optB88-vdW predicts that Sr5Se4Te (Immm) (+3.6% uniaxial strain along [001]) has a theoretical bandgap of 2.1 eV.

PBEsol gives K3Ta2BiO9 (P-3m1) a theoretical bandgap of 1.5 eV.

r2SCAN+rVV10 gives Co4Ni3Pt3Cu2 (I4/mmm) a theoretical bandgap of 0.0 eV.

In the lab, unstrained CdP4 (P21/c) shows a band gap of 0.91 eV. r2SCAN+D4 predicts that CdP4 (P2_1/c) (at the lattice parameters of MgP4) has a theoretical bandgap of 0.3 eV.

r2SCAN0 gives Al3AsSb2 (P3m1) (P = 0.5 GPa) a theoretical bandgap of 1.9 eV.

AM05 gives Hg5S3Te2 (R3m) a theoretical bandgap of 0.0 eV.

HSE06 gives Ba3SiS4O (R3m) a theoretical bandgap of 3.9 eV.

Experimentally, InSb (ZnS type, F-43m) has a band gap of 0.17 eV (298 K). HSE06 predicts that wurtzite InSb (P6_3mc) has a theoretical bandgap of 0.3 eV.

r2SCAN+rVV10 predicts that PdIr2Si2 (P-3m1) has a theoretical bandgap of 0.0 eV.

DD-RSH-CAM predicts that NaBa2CsCl6 (R3) has a theoretical bandgap of 8.7 eV.

optB88-vdW gives LuAuGe (P6_3mc) (uniaxial strain ∥ [1-100]: -2%) a theoretical bandgap of 0.0 eV.

HSE06 gives Hf2In2N (R-3m) a theoretical bandgap of 0.0 eV.

PBEsol gives BaAgSb (P-6m2) a theoretical bandgap of 0.0 eV.

r2SCAN0 predicts that Ag4Zn2Si2Se3S5 (P1) has a theoretical bandgap of 3.6 eV.

HSE06 gives half-Heusler NbIrGe a theoretical bandgap of 1.3 eV.

Measurements on CdS (hexagonal, P63mc) find a band gap of 2.42 eV. PBEsol gives CdS (R3m) a theoretical bandgap of 1.0 eV.

PBEsol+DMFT predicts that Ta2Mo (P4/nmm) has a theoretical bandgap of 0.0 eV.

HSE06 predicts that Sr2CaPbTe4 (P2/m) has a theoretical bandgap of 2.8 eV.

HSE06 predicts that CaTeO4 (P2/c) has a theoretical bandgap of 4.0 eV.

HSE06+D3 predicts that HfCl2I2 (P2/c) has a theoretical bandgap of 3.4 eV.

r2SCAN+SOC gives Ti2MoNbC4 (P4mm) a theoretical bandgap of 0.0 eV.

HSE06 predicts that SrPb4Se5 (Immm) (on the lattice of SrSn4Se5) has a theoretical bandgap of 1.2 eV.

TASK gives LaPtSbO6 (P312) (+1.6% equibiaxial strain in (0001)) a theoretical bandgap of 2.9 eV.

GW (G0W0@PBEsol) gives W2Se3Te (P3m1) (-3% equibiaxial strain in (0001)) a theoretical bandgap of 1.3 eV.

LDA+SOC gives Ta5NbC4 (P4/m) (P = 3 GPa) a theoretical bandgap of 0.0 eV.

HSE06 predicts that SnGeSe4 (C2) (-3% strain along [100], no Poisson relaxation) has a theoretical bandgap of 2.4 eV.

mBEEF gives CaRh3Ga2 (P6/mmm) a theoretical bandgap of 0.0 eV.

HSE06 gives NbPd2 (I4/mmm) a theoretical bandgap of 0.0 eV.

MS2 predicts that ScZrRuPt (F-43m) (-1% equibiaxial strain in (001)) has a theoretical bandgap of 0.0 eV.

HSE06 gives In2Si2S3O3 (P1) (uniaxial strain ∥ [001]: -1%) a theoretical bandgap of 2.6 eV.

HSE06 predicts that AgCuAl4 (P4/mcc) (at the lattice parameters of IrCuAl4) has a theoretical bandgap of 0.0 eV.

PBEsol predicts that HfPtPdCu (I-4m2) (+0.8% equibiaxial strain in (001)) has a theoretical bandgap of 0.0 eV.